Calculated properties

r2SCAN gives monoclinic Pd$_{4}$Ni$_{2}$Sn$_{2}$Ge in Pm a volume of 15.6 A^3/atom. PBE+D3(BJ) predicts that Janus PtSeS has a volume of 18.4 A^3/atom. PET-OMat-S (machine-learned potential) gives orthorhombic CaCl2 in Pnnm a volume of 29.1 A^3/atom. Measurements on it find a volume of 28.09 Å³/atom (diffraction). PBEsol predicts that orthorhombic YRe$_{2}$GeC in Cmcm has a volume of 15.9 A^3/atom. PBEsol gives cubic EuTe (europium telluride) in Fm$\bar{3}$m a volume of 32.4 A^3/atom. Experiment gives EuTe (Fm-3m) a volume of 35.68 Å³/atom (diffraction). PBE+D3(BJ) predicts that rhombohedral cadmium hafnium chloride (CdHfCl6) in No. 146 has a volume of 26.7 A^3/atom. PBE gives tetragonal PbMgO$_{2}$ in P4/nmm a volume of 15.4 A^3/atom. PBEsol gives trigonal InBAs$_{2}$ in P3m1 a volume of 20.2 A^3/atom. WC predicts that orthorhombic PtPdGeSi in Pmn2$_{1}$ has a volume of 15.6 A^3/atom. PBEsol gives monoclinic Ti$_{2}$GeSi$_{3}$ in C2 a volume of 14.3 A^3/atom. PET-MAD-S 1.6 (machine-learned potential) predicts that Y3GaAlN5 in Cm has a volume of 12.6 A^3/atom. PBEsol predicts that InGa2AlO6 in Cm has a volume of 11.1 A^3/atom. MACE-MPA-0 (machine-learned potential) gives La2RuFeSi2 in P-4m2 a volume of 20.9 A^3/atom. LDA predicts that trigonal Al$_{2}$AsP in P3m1 has a volume of 21.3 A^3/atom. MEAM (force field) predicts that monoclinic Mn$_{2}$FeCo$_{2}$Ni$_{7}$ in Pm has a volume of 11.3 A^3/atom. WC predicts that La4Pb3 in I-43d has a volume of 33.6 A^3/atom. In experiments on it, the volume is 33.81 Å³/atom (diffraction). revPBE predicts that orthorhombic TaTi$_{3}$Si$_{4}$ in Pmmm has a volume of 15.3 A^3/atom. PET-OMat-S (machine-learned potential) predicts that hexagonal Zr$_{3}$C$_{2}$N in P6$_{3}$22 has a volume of 12.8 A^3/atom. r2SCAN predicts that Ge in Ia-3 has a volume of 21.1 A^3/atom. In the lab, Ge (Fd-3m) shows a volume of 22.64 Å³/atom (298 K, diffraction). r2SCAN predicts that trigonal HgZnSeTe in P3m1 has a volume of 28.9 A^3/atom. SCAN gives CoGa3 in P42/mnm a volume of 15.0 A^3/atom. In the lab, CoGa3 (P42/mnm) shows a volume of 15.33 Å³/atom (diffraction). PBEsol predicts that monoclinic BaPbTiSnO$_{6}$ in Pm has a volume of 13.6 A^3/atom. PBEsol gives cotunnite-type barium hydride a volume of 17.5 A^3/atom. In the lab, BaH2 (Pnma) shows a volume of 18.54 Å³/atom (diffraction). SevenNet-l3i5 (machine-learned potential) gives vacancy-ordered double perovskite Rb2TeCl6 in Fm-3m a volume of 32.7 A^3/atom. Experiment gives it a volume of 29.77 Å³/atom (diffraction).